First-principles data

Calculations on Au2CdS4Sn in Pmn2_1 with r2SCAN (remark: doubtful) yield a hole effective mass (harmonic mean over directions) of 0.811 m_0.
With r2SCAN, we obtain for CuSiV2 in Ama2 a near-Fermi-level density of states (DOS, window half-width ≈ 0.2 eV) of 0.772 states/eV per atom.
Calculations on indium oxide in Cmc2_1 (under biaxial strain of -1.5% in the (001) plane) with PET-MAD-S 1.6 (machine-learned potential) yield a mean atomic volume of 18.7 Å³ per atom. When unstrained In2O3 (R-3c) is measured, the volume is 12.61 Å³/atom (diffraction).
With PBEsol, we obtain for RhTi3W2 in P4/mmm a near-Fermi-level density of states (DOS, window half-width ≈ 0.4 eV) of 0.954 states/eV per atom.
With SG4, we obtain for Co2Ga2Ge in P-3m1 a near-Fermi-level density of states (DOS, window half-width ≈ 0.2 eV) of 0.656 states/eV per atom.
With HISS, we obtain for Ba4Pt in Pm-3m (remark: without LO-TO splitting) a highest-frequency Γ mode without LO–TO splitting of 88 cm^-1.
With PET-MAD-S 1.6 (machine-learned potential), we obtain for zinc diphosphide in Pna2_1 an E_form of -0.34 eV/atom. When ZnP2 (tetragonal, P41212) is measured, the formation enthalpy is -101.7 kJ/mol (298 K).
Calculations on As2CoRu in P2_1/m with PET-OMat-S (machine-learned potential) yield an E_form of -0.26 eV/atom.
Calculations on BePbTe4Tl2 in Fmm2 with PET-OMat-S (machine-learned potential) yield a mean atomic volume of 32.7 Å³ per atom.
Calculations on Ba2Ca2ZnCd in Amm2 with HSE06 yield a calculated bandgap of 0.00 eV.
With PBEsol, we obtain for Cs2Li4O6Re in P-3m1 a mean atomic volume of 13.0 Å³ per atom.
With SevenNet-l3i5 (machine-learned potential), we obtain for Ca6OSc2 in Fm-3m an E_form of -0.47 eV/atom.
With SCAN+rVV10, we obtain for Au4In3Sb in Cmmm (remark: doubtful: it includes the strain energy of another functional's geometry) an E_form of -0.22 eV/atom.
With r2SCAN, we obtain for Ag2MgS4Si in Pmn2_1 a mean atomic volume of 21.6 Å³ per atom.
Calculations on GeNi2Pt2Si3 in Pm with LDA yield an E_form of -0.62 eV/atom.
With PET-OMAD-S (machine-learned potential), we obtain for Au2I4RbTl in I222 a mean atomic volume of 37.8 Å³ per atom.
Calculations on Li5RuO4 in C2/m with TPSS yield a largest on-site spin moment of 2.209 μ_B.
Calculations on AgIn in Pm-3m with SCAN (remark: doubtful: it includes the strain energy of another functional's geometry) yield a ΔE relative to P4mm of 39.38 meV per atom.
With PBEsol, we obtain for Au6SnSr2 in C2/m a lowest optical phonon frequency at Γ (imaginary shown as negative) of 42.76 cm^-1.
Calculations on Fe3Nb2Ni4 in C2/m with r2SCAN (remark: doubtful: it includes the strain energy of another functional's geometry) yield an E_form of -0.04 eV/atom.
With HSE06, we obtain for As2Mg6Mn in P3 (remark: doubtful: it includes the strain energy of another functional's geometry) an energy relative to the P-62m ordering with 50% unlike pairs of 45.97 meV per atom.
Calculations on Cl6GaSc in C2 with HSE06+D3 yield a calculated bandgap of 4.79 eV.
Calculations on CrCoFe6 in I4/mmm with PBEsol (remark: doubtful; without LO-TO splitting) yield a highest-frequency Γ mode without LO–TO splitting of 314 cm^-1.
With LAK, we obtain for GaBr2 in C2/m a hole effective mass (harmonic mean over directions) of 1.026 m_0 and a median energy of optical excitations of 7.500 eV.